First-principles data

We ran r²SCAN on neutral Vac_C in CoLaC (space group P4_2/mmc, #131) (24-site supercell) and found that its spin polarisation near the Fermi level is -32.44 %, its total spin moment per cell is 7.713 μ_B and its max. atomic spin moment ms is 1.590 μ_B.
When Au substituting for Nb (site 2 of 2) in NbIr (space group Pmma) (1 in 12) is calculated with vdW-DF3-opt2, the density of states N(E) averaged over approximately EF ± 0.4 eV is 0.772 states/eV per atom.
We ran GGA-PBEsol on MoW4Ta3 (space group P4/mmm, #123) and found that its formation energy is -0.10 eV per atom.
When Mg4SiGe3P2As6 (space group P1, #1) is calculated with HSE, the Ge–neighbour distance averaged over the 4 closest atoms is 2.406 Å.
We ran r²SCAN on a neutral S-on-W antisite in a sheet of WMoS4 (24-atom cell) and found that its ionisation energy is 5.70 eV.
We ran HISS on the NiRh2Ge (110) surface (space group Fm-3m, #225) (film thickness 8.3 Å) (remark: doubtful: it includes the strain energy of another functional's geometry) and found that its surface energy γ is 0.76 J/m2.
When a thin film exposing the (001) face of PdIrHf2 (thickness: approx. 9 Å, indexing: ordered cell, substitution: Ni for outermost Ir) is calculated with HSE, the density of states N(E) averaged over approximately EF ± 0.2 eV is 0.613 states/eV per atom.
When PtHf6P2 (space group P-62m, #189) is calculated with HSE, the computed electronic band gap is 0.00 eV.
When the (110) surface of RuWO5 (space group Pmma) (4.0 Å film) is calculated with N12, the WF is 5.36 eV.
We ran HSE on the (110) surface of Sc8AgGa2 (space group C2/m) (8.9 Å film) and found that its computed electronic band gap is 0.00 eV.
When Ti3Ta4C7 (space group R3m, #160) is calculated with GGA-PBEsol, the formation energy is -0.82 eV per atom.
When WSiC2 (space group R3m, #160) is calculated with PET-OMat-S (machine-learned potential), the G_VRH is 79.55 GPa, the E_Hill is 212.6 GPa, the second-order elastic constant C11 is 337.0 GPa, the second-order elastic constant C12 is 166.7 GPa, the second-order elastic constant C13 is 121.0 GPa and the second-order elastic constant C33 is 460.8 GPa.
When Cd3ZnHgSTe4 (space group P1, #1) is calculated with Stillinger-Weber (force field), the energy relative to the composition-weighted average of HgZn4STe4 and HgCd4STe4 in their I-4 forms is 4.038 meV atom⁻¹.
We ran GGA-PBEsol on the L21 SnNi2Nb (110) surface (film thickness 10.8 Å) and found that its density of states N(E) averaged over approximately EF ± 0.2 eV is 0.582 states/eV per atom.
We ran GGA-PBEsol on neutral Vac_Te in In2TeSe (space group R-3m, #166) (28-atom host supercell, chemical potentials taken from the elemental phases) and found that its formation energy is 1.22 eV.
When the (100) surface of PtPdZn4 (space group C2/m) (12.2 Å film) is calculated with GGA-PBEsol, the density of states N(E) averaged over approximately EF ± 0.2 eV is 0.268 states/eV per atom.
When neutral Vac_Se (site 2 of 2) in Hf5S8Se2 (space group P3m1, #156) (45-site supercell) is calculated with HSE06+D3(BJ), the computed energy of the lowest unoccupied state relative to the highest occupied state is 0.000 eV.
We ran HSE on the InCr2Cl6 (10-11) surface (space group P-31m, #162) (film thickness 12.7 Å) and found that its total magnetic moment per atom is 0.78 μ_B/atom.
We ran r2SCAN+rVV10 on neutral Kr_i in PdCs2TeO6 (space group P-3m1, #164) (30-site supercell) and found that its computed maximum gap around the Fermi energy is 2.354 eV and its computed energy of the lowest unoccupied state relative to the highest occupied state is 2.354 eV.
We ran HSE12 on NiRhV3Ta3 (space group R3, #146) and found that its computed electronic band gap is 0.00 eV.
We ran r2SCAN+rVV10 on an isolated sheet of molybdenum ditelluride (MoTe2) (space group P6_3mc, #186) (number of layers: 1) and found that its E_vac − E_CBM is 3.90 eV. Experiment gives MoTe2 (P63/mmc) an electron affinity of 4.14 eV (film, 5.6 nm, UPS valence edge combined with the Tauc gap).
When neutral Mn_Ca in a sheet of MnCa2Br6 (27-atom host supercell, chemical potentials taken from the elemental phases) is calculated with r2SCAN+rVV10 (remark: doubtful: it includes the strain energy of another functional's geometry), the formation energy is 3.29 eV.
We ran GGA-PBEsol on Nb_Si (site 1 of 2) in silica (SiO2) (space group C2/c, #15) (on 1 of 18 sublattice sites) and found that its computed maximum gap around the Fermi energy is 3.925 eV and its computed energy of the lowest unoccupied state relative to the highest occupied state is 1.087 eV. When undoped SiO2 (α-quartz, P3121) is measured, the band gap is 8.9 eV.
We ran r²SCAN on Al2Ag2SSe3 (space group C2, #5) (remark: doubtful) and found that its directionally averaged hole effective mass (harmonic mean) is 0.592 m0.